First-principles data

| Crystal | Symmetry | System | experimental value | Theory | Remark | Result |
|---|---|---|---|---|---|---|
| tetragonal caesium superoxide | I4/mmm | +1% biaxial strain in the (110) plane | - | r2SCAN meta-GGA | - | density of states within about 0.2 eV of the Fermi energy 2.209 states/eV per atom; mean carrier speed at the Fermi energy 0.875 10⁵ m/s; direction-averaged Drude plasma frequency 1.728 eV; direction-averaged ρλ 14.66 10⁻¹⁶ Ω m²; strain energy per atom 1.040 meV/atom; avg. in-plane stress (+ = tension) 0.553 GPa |
| B2 LaZn | - | - | - | r2SCAN meta-GGA | - | density of states within about 0.2 eV of the Fermi energy 1.011 states/eV per atom; mean carrier speed at the Fermi energy 4.050 10⁵ m/s; direction-averaged Drude plasma frequency 4.756 eV; direction-averaged ρλ 12.10 10⁻¹⁶ Ω m² |
| cubic Laves phase Ir2Y | - | - | - | r2SCAN meta-GGA | - | density of states within about 0.2 eV of the Fermi energy 0.562 states/eV per atom; direction-averaged Drude plasma frequency 2.529 eV; direction-averaged ρλ 25.56 10⁻¹⁶ Ω m² |
| rock-salt TiC | Fm-3m | - | - | GGA-PBEsol | - | density of states within about 0.2 eV of the Fermi energy 0.149 states/eV per atom; direction-averaged Drude plasma frequency 3.620 eV; direction-averaged ρλ 23.13 10⁻¹⁶ Ω m² |
| AlB2-type zirconium boride | P6/mmm | - | shear modulus 231.7 GPa (single crystal, 300 K, rectangular parallelepiped resonance), Young's modulus 489 GPa (ceramic, 298 K, 99.8% dense), C11 567.8 GPa (single crystal, 300 K), C12 57 GPa (hexagonal), C13 120.5 GPa (single crystal, 300 K) | r2SCAN meta-GGA | - | density of states within about 0.2 eV of the Fermi energy 0.095 states/eV per atom; Voigt–Reuss–Hill shear modulus 239.6 GPa; isotropic Young's modulus in the Voigt–Reuss–Hill (VRH) scheme 540.9 GPa; elastic stiffness c11 581.3 GPa; elastic stiffness c12 52.33 GPa; elastic stiffness c13 120.4 GPa |
| AlB2-type tantalum diboride | P6/mmm | - | - | DFT-LDA | - | density of states within about 0.2 eV of the Fermi energy 0.331 states/eV per atom; mean carrier speed at the Fermi energy 8.893 10⁵ m/s |
| δ′-niobium(III) nitride | P63/mmc | -2.4% biaxial strain in the (0001) plane | - | revPBE | - | density of states within about 0.2 eV of the Fermi energy 0.175 states/eV per atom; mean carrier speed at the Fermi energy 4.526 10⁵ m/s |
| L10 AuCu | P4/mmm | +0.5% biaxial strain in the (001) plane | - | PBEsol+D3(BJ) | - | density of states within about 0.2 eV of the Fermi energy 0.306 states/eV per atom; mean carrier speed at the Fermi energy 10.93 10⁵ m/s; strain energy per atom 0.262 meV/atom; avg. in-plane stress (+ = tension) 0.727 GPa |
| Mo2W | I4/mmm | - | - | GGA-PBEsol | - | density of states within about 0.2 eV of the Fermi energy 0.560 states/eV per atom; mean carrier speed at the Fermi energy 7.243 10⁵ m/s; Voigt–Reuss–Hill shear modulus 136.7 GPa; isotropic Young's modulus in the Voigt–Reuss–Hill (VRH) scheme 355.4 GPa; elastic stiffness c11 514.0 GPa; elastic stiffness c12 188.0 GPa |
| rock-salt scandium(III) nitride | - | - | - | GGA-PBE | - | density of states within about 0.2 eV of the Fermi energy 0.020 states/eV per atom; Voigt–Reuss–Hill shear modulus 159.2 GPa; isotropic Young's modulus in the Voigt–Reuss–Hill (VRH) scheme 378.5 GPa; elastic stiffness c11 398.2 GPa; elastic stiffness c12 104.8 GPa; elastic stiffness c44 168.2 GPa |
| LiPt3 | Pm-3m | - | - | DFT-LDA | - | density of states within about 0.2 eV of the Fermi energy 0.571 states/eV per atom; mean carrier speed at the Fermi energy 5.275 10⁵ m/s |
| N3TaW2 | P-62m | - | - | r2SCAN meta-GGA | doubtful | density of states within about 0.2 eV of the Fermi energy 0.454 states/eV per atom |
| TiCuAl4 | I4/mmm | - | - | r2SCAN meta-GGA | - | density of states within about 0.2 eV of the Fermi energy 0.813 states/eV per atom; direction-averaged Drude plasma frequency 4.472 eV; in-plane Drude plasma frequency 4.025 eV; bare c-axis plasma frequency ωp,c 5.253 eV; direction-averaged ρλ 10.16 10⁻¹⁶ Ω m²; ρλ perpendicular to the c-axis 12.98 10⁻¹⁶ Ω m² |
| alpha-lanthanum carbide | - | +2% uniaxial strain along [110] | - | GGA-PBEsol | - | density of states within about 0.2 eV of the Fermi energy 0.335 states/eV per atom; mean carrier speed at the Fermi energy 7.319 10⁵ m/s; direction-averaged Drude plasma frequency 5.732 eV; direction-averaged ρλ 12.37 10⁻¹⁶ Ω m²; strain energy per atom 3.140 meV/atom; σ (uniaxial, tension positive) 2.975 GPa |
| CHf2Sn MAX phase | - | - | - | PW91 | - | density of states within about 0.2 eV of the Fermi energy 0.381 states/eV per atom |
| face-centered cubic elemental potassium | - | - | K (phase not stated): shear modulus 1.3 GPa (90 K, low reliability), Young's modulus 3.54 GPa (90 K, low reliability) | GGA-PBEsol | - | density of states within about 0.2 eV of the Fermi energy 0.756 states/eV per atom; mean carrier speed at the Fermi energy 8.097 10⁵ m/s; Voigt–Reuss–Hill shear modulus 1.29 GPa; isotropic Young's modulus in the Voigt–Reuss–Hill (VRH) scheme 3.48 GPa; elastic stiffness c11 4.21 GPa; elastic stiffness c12 3.45 GPa |
| C3TiZr2 | P-3m1 | - | - | GGA-PBE | - | density of states within about 0.2 eV of the Fermi energy 0.153 states/eV per atom |
| ε-titanium(II) hydride | I4/mmm | - | - | GGA-PBEsol | - | density of states within about 0.2 eV of the Fermi energy 0.381 states/eV per atom; Voigt–Reuss–Hill shear modulus 25.81 GPa; isotropic Young's modulus in the Voigt–Reuss–Hill (VRH) scheme 73.24 GPa; elastic stiffness c11 235.7 GPa; elastic stiffness c12 110.9 GPa; elastic stiffness c13 126.6 GPa |
| AuTa | P4/mmm | on the lattice of AuCu | - | SCAN | - | density of states within about 0.2 eV of the Fermi energy 0.533 states/eV per atom; mean carrier speed at the Fermi energy 7.336 10⁵ m/s |
| TaNbMo2 | Fm-3m | - | - | r2SCAN meta-GGA | - | density of states within about 0.2 eV of the Fermi energy 0.559 states/eV per atom; mean carrier speed at the Fermi energy 8.302 10⁵ m/s; direction-averaged Drude plasma frequency 8.290 eV; direction-averaged ρλ 6.654 10⁻¹⁶ Ω m² |
| NbRu2Al | Fm-3m | at 3 GPa | - | AM05 | - | density of states within about 0.2 eV of the Fermi energy 0.086 states/eV per atom |
| Zr3Si | Pm-3m | - | - | GGA-PBEsol | - | density of states within about 0.2 eV of the Fermi energy 1.028 states/eV per atom; mean carrier speed at the Fermi energy 3.566 10⁵ m/s; direction-averaged Drude plasma frequency 4.926 eV; direction-averaged ρλ 8.937 10⁻¹⁶ Ω m² |
| AlCo2Nb | P4/mmm | - | - | r2SCAN meta-GGA | - | density of states within about 0.2 eV of the Fermi energy 0.654 states/eV per atom; mean carrier speed at the Fermi energy 4.235 10⁵ m/s |
| AlPtTi2 | P3m1 | - | - | r2SCAN+SOC | - | density of states within about 0.2 eV of the Fermi energy 0.715 states/eV per atom; mean carrier speed at the Fermi energy 2.599 10⁵ m/s |
| CaSi2 | Fm-3m | - | - | WC | - | density of states within about 0.2 eV of the Fermi energy 0.425 states/eV per atom; mean carrier speed at the Fermi energy 6.140 10⁵ m/s |
| HfN4Nb2Ta | P4mm | - | - | GGA-PBEsol | - | density of states within about 0.2 eV of the Fermi energy 0.391 states/eV per atom; Voigt–Reuss–Hill shear modulus 141.0 GPa; isotropic Young's modulus in the Voigt–Reuss–Hill (VRH) scheme 368.9 GPa; elastic stiffness c11 515.3 GPa; elastic stiffness c12 289.1 GPa; elastic stiffness c13 186.0 GPa |
| rock-salt titanium(III) nitride | - | - | plasma energy 7 eV | GGA-PBEsol | - | density of states within about 0.2 eV of the Fermi energy 0.404 states/eV per atom; mean carrier speed at the Fermi energy 7.307 10⁵ m/s; direction-averaged Drude plasma frequency 7.900 eV; direction-averaged ρλ 5.992 10⁻¹⁶ Ω m² |
| NiRhAl2 | P4/mmm | - | - | PBE+SOC | - | density of states within about 0.2 eV of the Fermi energy 0.425 states/eV per atom; mean carrier speed at the Fermi energy 4.704 10⁵ m/s |
| Cr3Sn | Pm-3n | - | - | r2SCAN meta-GGA | - | density of states within about 0.2 eV of the Fermi energy 0.895 states/eV per atom |
| gamma-VH2 | Fm-3m | - | - | PW91 | - | density of states within about 0.2 eV of the Fermi energy 0.463 states/eV per atom; mean carrier speed at the Fermi energy 3.490 10⁵ m/s; direction-averaged Drude plasma frequency 5.139 eV; direction-averaged ρλ 7.007 10⁻¹⁶ Ω m² |
| AgCuSn | F-43m | - | - | GGA-PBEsol | - | density of states within about 0.2 eV of the Fermi energy 0.352 states/eV per atom; mean carrier speed at the Fermi energy 11.74 10⁵ m/s; Voigt–Reuss–Hill shear modulus 23.55 GPa; isotropic Young's modulus in the Voigt–Reuss–Hill (VRH) scheme 65.16 GPa; elastic stiffness c11 122.4 GPa; elastic stiffness c12 78.76 GPa |
| ScAuGe | P63mc | +0.5% biaxial strain in the (0001) plane | - | GGA-PBE | doubtful | density of states within about 0.2 eV of the Fermi energy 0.183 states/eV per atom |